ReSTe (space group P-1)
functional: PET-MAD-S 1.6+D3(BJ) (machine-learned potential)
mean atomic volume: 21.8 Å³ per atom
experimental value: ReSTe (F-43m): volume = 21.19 Å³/atom (diffraction)